compound	symmetry	case	measured	functional	remark	result
BaPbHf2O6	Amm2	Ga substituting for Pb, 1 in 4	-	HISS	-	calculated widest band gap in the vicinity of the Fermi level 2.518 eV; calculated occupied-unoccupied gap 2.518 eV; net spin magnetisation per cell 1 μB; highest spin magnetic moment among all atomic sites 0.228 μB
triclinic NbSe₂IBr	P-1	Cl_I, 1 in every 6 substituted	-	LDA	doubtful: it includes the strain energy of another functional's geometry	ΔE_sub -0.61 eV
orthorhombic LuFeO3	Pnma	(001) surface, 10.1 Å film	LuFeO3 (Pnma): optical gap = 2.06 eV (taking the gap as direct, at an unstated temperature, from a Tauc plot of absorbance, on a powder)	HSE06	-	calculated band-gap energy 2.37 eV
hexagonal Ti₆ZnBi	P-6m2	Sb_Bi, 1 in every 6 substituted	-	r²SCAN+SOC	doubtful: the average over energy may be far from the value at the Fermi level itself, and can even change the other way	density of states within about 0.4 eV of the Fermi energy 1.084 states/eV per atom
NiAs-type AlAs	P6₃/mmc	Ta_Al, 1 in every 18 substituted	-	PET-OMat-S (machine-learned potential)	-	ΔE_sub 0.00 eV
rhombohedral GaAlAsSb	R3m	-	-	PBEsol+D3	-	calculated occupied-unoccupied gap 0.000 eV
trigonal Rb₃NaW₂O₈	P-3m1	W-site vanadium, 1 in every 6 substituted	-	r2SCAN	-	unit-cell parameter a 6.133 Å; length of lattice vector c 7.899 Å; average distance from the dopant site to its 4 nearest neighbors 1.711 Å; change in cell volume per atom -0.538 %
monoclinic TaMoSe₃Te	Cm	2D form, 2L	-	r²SCAN+D3(BJ)	-	cleavage energy 0.45 J m⁻²
MnS2O6F2	P-3	neutral F vacancy, 33-atom cell	-	DD-r²SCANH	-	calculated occupied-unoccupied gap 4.931 eV; net spin magnetisation per cell 14 μB; highest spin magnetic moment among all atomic sites 4.646 μB
NiAgCu2Al6	Cm	neutral Al vacancy (site 4 of 6), 30-atom cell, from the pure elements	-	PBEsol	-	defect formation energy 0.94 eV
trigonal CoPt₂Ni₂Si₄	P3m1	-	-	HISS	-	calculated band-gap energy 0.00 eV
Sr2NiCuP2	P-6m2	-	-	PBEsol+DMFT	-	largest long-lived d-shell local moment in the paramagnetic state 0.172 μB; largest equal-time local magnetic moment of any d shell 0.955 μB
rhombohedral BaMgPdAl	R3m	-	-	MACE-MPA-0 (machine-learned potential)	-	elastic stiffness coefficient c44 14.95 GPa; νH 0.275; longitudinal sound speed in the polycrystalline material 3.479 km/s; transverse sound velocity vt of the polycrystalline aggregate 1.937 km/s; Debye temperature from elastic wave velocities 211.1 K
rhombohedral La₂Pd₆B	R-3m	(0001) surface, t_film = 5.1 Å	-	HSE06	-	density of states within about 0.2 eV of the Fermi energy 0.318 states/eV per atom
LaAuIn	-	(001) slab, ca. 12 Å thick, in the ordered crystal's own setting, outermost La sites occupied by Sr	-	HSE06	-	calculated band-gap energy 0.00 eV
tetragonal Pb₃Sn₂S₃Se₂	I4mm	(110) surface, t_film = 11.8 Å	-	PBEsol	-	electron affinity χ 3.48 eV
orthorhombic Lu₂S₂Te	Immm	(010) surface, t_film = 5.2 Å	-	SG4	-	E_vac − E_VBM 5.58 eV
rhombohedral TiP₂S₆	R3	-	-	rVV10	-	elastic stiffness coefficient c13 3.17 GPa; elastic stiffness coefficient c33 33.39 GPa; elastic stiffness coefficient c44 7.06 GPa; νH 0.238
monoclinic V₄SiSb₂	C2/c	-	-	r2SCAN	-	unit-cell parameter a 10.90 Å; length of lattice vector b 9.856 Å; length of lattice vector c 4.648 Å
NiPt	-	(001) film, about 8 Å thick, with Ru for the outermost Ni	-	LDA	doubtful	magnetic moment 0.00 μB/atom
CsAgF3	C2/m	Ni substituting for Ag, 1 in 6	-	PBEsol	-	unit-cell parameter a 8.837 Å; length of lattice vector b 8.801 Å; length of lattice vector c 4.339 Å; average distance from the dopant site to its 6 nearest neighbors 1.859 Å; change in cell volume per atom -2.302 %
tetragonal Rh₂InSi	P4/mmm	neutral Si_In, 32-site supercell, all Δμ = 0 relative to the elemental phases	-	r2SCAN	-	defect formation energy 1.05 eV
LaAuAs	P3m1	-	-	HSE06	-	density of states within about 0.2 eV of the Fermi energy 0.504 states/eV per atom; average band velocity magnitude at EF 4.548 10⁵ m/s
tetragonal BaMn₂C₂	I4/mmm	(101) surface, t_film = 10.2 Å	-	optPBE-vdW	-	density of states within about 0.2 eV of the Fermi energy 0.686 states/eV per atom; spin polarisation of the electronic states near the Fermi level -17.29 %; highest spin magnetic moment among all atomic sites 1.475 μB
MgHfBi	-	(100) slab, ~11 Å slab cut parallel to {110} of the tetragonal parent structure, with Hg occupying the outermost Mg sites	-	r2SCAN	-	WF 4.14 eV
monoclinic CuAgHgSiS₄	Pc	-	-	HSE06	-	cell volume per atom 21.0 A^3/atom
tetragonal Sc₃Ru₂Co	P4/mmm	(110) surface, t_film = 8.9 Å	-	HSE06	-	calculated band-gap energy 0.00 eV
triclinic K₃ZnF₆	P-1	O_F (site 1 of 3), 1 in every 18 substituted	-	r2SCAN	-	ΔE_sub 2.23 eV
trigonal HfZr₃Sb₂P₂	P3m1	-	-	r2SCAN	-	heat of formation -1.25 eV/atom
cubic NiSbTe	P2₁3	(001) surface, t_film = 9.4 Å	-	LDA	-	density of states within about 0.2 eV of the Fermi energy 0.477 states/eV per atom
tetragonal Fe₆PtPdNi₂	P4mm	(110) surface, t_film = 5.6 Å	-	AM05	doubtful	spin polarisation of the electronic states near the Fermi level -66.77 %
rhombohedral Sc₂Co₃Ga	R-3m	Ti_Sc, 1 in every 8 substituted	-	TASK	doubtful: a missing or small moment may come from starting with too little spin, or none	density of states within about 0.4 eV of the Fermi energy 1.141 states/eV per atom